| Crystal | Space group | Case | Theory | Remark | Atomic volume [Å³ per atom] | experiment |
|---|---|---|---|---|---|---|
| V5RuGe2 | P-4m2 | -2.4% uniaxial strain along [100] | r2SCAN+SOC | - | 13.0 | - |
| GaAl5B2N8 | P3m1 | - | PET-OMat-S (machine-learned potential) | - | 9.7 | - |
| gallium selenide | I4/mmm | - | r2SCAN | - | 20.4 | GaSe (P63/mmc): volume 24.24 Å³/atom (diffraction) |
| KIrTe2 | R-3m | - | PBEsol | - | 27.4 | - |
| Mg4Zn4TeSSe6 | Cm | - | r2SCAN | - | 24.7 | - |
| Ta4TiV3Fe4 | P2/m | - | r2SCAN | - | 13.9 | - |
| C2I4O2Pt2 | C2/c | - | HSE06+D3(BJ) | - | 27.8 | - |
| ThRhAs | F-43m | - | PBEsol | - | 22.3 | - |
| CdHg4SeTe4 | Imm2 | - | r2SCAN-L | - | 34.9 | - |
| BaSr2CaMg4Co4Ge8 | I4/mmm | - | r2SCAN | - | 20.3 | - |
| SmAuGe | Cmc2_1 | -2% biaxial strain in the (0001) plane | PBEsol | - | 21.8 | - |
| AlB4NP4 | R3m | at 5 GPa | HSE06 | - | 11.5 | - |
| Ba2MnSe4 | Fmmm | - | MACE-MPA-0 (machine-learned potential) | not the ground state | 28.9 | - |
| TiNbSn2As2 | P4mm | - | TM | doubtful: the cell isn't fully relaxed | 19.5 | - |
| TaNb2VN4 | Pmm2 | at 9 GPa | PBEsol | - | 9.9 | - |
| LaYScGaC | Pmmm | -0.8% biaxial strain in the (001) plane | PET-OMat-S (machine-learned potential) | - | 22.7 | - |
| hexagonal lithium antimonide | P6_3/mmc | - | rSCAN | - | 19.9 | volume 19.88 Å³/atom (diffraction) |
| Cs2MoBr5I | I4mm | -1.5% biaxial strain in the (001) plane | PBEsol | - | 34.1 | - |
| W4Ni3 | P6/mmm | - | LDA | - | 13.0 | - |
| Ta2PtAl3 | R-3m | - | HSEsol+SOC | - | 15.1 | - |
| Y4AsP2Se | P2/m | - | PBEsol | - | 22.7 | - |
| copper | I4/mmm | - | EAM (force field) | doubtful: it relaxed to a cell whose proportions differ from the given one's by over 8% | 12.4 | Cu (Fm-3m): volume 11.79 Å³/atom (293 K, diffraction) |
| PbGeAs2 | P-4m2 | - | PBEsol+D3 | - | 28.1 | - |
| TiPdGe | P-62m | +1.6% uniaxial strain along [0001] | SevenNet-l3i5 (machine-learned potential) | - | 15.9 | unstrained TiPdGe (P-62m): volume 15.52 Å³/atom (293 K, diffraction) |
| AgZn5 | Cmmm | - | r2SCAN+rVV10 | - | 14.4 | - |
| niobium monoselenide | Cmcm | - | r2SCAN | - | 17.8 | - |
| GdPd2In3 | P6/mmm | - | SevenNet-l3i5 (machine-learned potential) | - | 21.7 | - |
| Ga7AlTeSe7 | P3m1 | at 2 GPa | r2SCAN+D3(BJ) | - | 23.9 | - |
| CFN | Pmmn | - | PBEsol+D3(BJ)-ATM | doubtful: it relaxed to a cell whose proportions differ from the given one's by over 8% | 17.3 | - |
| Hg2Zn2S3Te | P4mm | - | PBEsol | - | 21.3 | - |
| Li2BeSiTe4 | C2 | - | SevenNet-0 (machine-learned potential) | - | 27.8 | - |
| C2CuN2Se2 | C2/m | at 0.5 GPa | rVV10 | - | 17.8 | - |